monoclinic ZrO2 in P21/c by PBE => lattice constant a 5.185 Å, lattice constant b 5.239 Å, lattice constant c 5.373 Å, density 5.688 g/cm³, mean distance to the nearest neighbour 2.093 Å, β of the conventional cell 99.65 °; vs lab value: a = 5.147, b = 5.204, c = 5.313 Å (X-ray powder diffraction, on the paper's own axes), density 5.82 g/cm³ (baddeleyite, mineral)
trigonal As2 In3 P1 (11-20) surface in P3m1, 4.2 Å thick layer by PBEsol => mean distance to the nearest neighbour 2.541 Å, distance between the film's outermost nuclei 2.786 Å, shortest distance between two atoms 2.485 Å
orthorhombic O4 Ta1 W1 in Cmmm, Br on the O site (next to 2 Ta and 1 W), 3.12% Br substitution by WC => density of states within about 0.4 eV of the Fermi level 0.425 states/eV per atom
tetragonal Co2 In1 Zr2 in P4/mbm by SCAN => density of states within about 0.4 eV of the Fermi level 0.909 states/eV per atom
hexagonal N2 Nb1 Ta1 in P-6m2, Hf on the Ta site, 1/9 substitution by r²SCAN+SOC (remark: doubtful: it includes the strain energy of another functional's geometry) => substitution energy -1.0 eV
B2 ruthenium aluminide by PET-MAD-S 1.6 (machine-learned potential) => energy of formation -0.7 eV/atom; vs lab value: formation enthalpy -124 kJ/mol, or -0.643 eV per atom (give or take 0.017, by direct synthesis calorimetry)
orthorhombic Cu2 S2 Se2 W1 in Fmm2, ultrathin sheet, 1-layer slab by PBE+D3(BJ) (remark: doubtful) => ionization energy 5.5 eV
tetragonal Au1 In1 Sn2 (110) surface in P4/mmm, 9.7 Å thick layer by PBEsol => work function 4.2 eV
SnGeSi in P3m1, neutral Si vacancy (next to 3 Ge and 1 Sn), 24-atom cell, from the pure elements by MS2 => defect formation energy 2.0 eV
cubic Cd4 Se1 Te3 in P-43m by optB88-vdW => transverse speed of sound in a polycrystal 1.525 km/s, elastic Debye temperature 156.4 K
hcp platinum (10-10) surface in P6_3/mmc, 9.6 Å thick layer by PBEsol (remark: doubtful: it includes the strain energy of another functional's geometry) => surface energy 1.4 J/m2; vs lab value: Pt (Fm-3m): mean surface energy 2.28 J/m² (solid at melting point)
rhombohedral sodium bismuth sulfide (NaBiS2) in R-3m, (11-20) slab, 12.2 Å thick layer by r²SCAN => mean distance to the nearest neighbour 2.655 Å, distance between the film's outermost nuclei 10.12 Å, shortest distance between two atoms 2.570 Å
cubic strontium hafnate in Pm-3m by vdW-DF-cx => volume 14 Å³/atom
L12 Ni3Fe (111) surface, 10.2 Å thick layer by PBE => net moment 1.2 μB/atom
orthorhombic As3 B2 Ga1 (100) surface in Imm2, 3.6 Å thick layer by r²SCAN => mean distance to the nearest neighbour 2.060 Å, distance between the film's outermost nuclei 2.123 Å, shortest distance between two atoms 1.991 Å
β-gallium(II) sulfide in P6_3/mmc, ultrathin sheet, 1-layer slab by r²SCAN+D3(BJ) => mean electron mass 0.51 m_e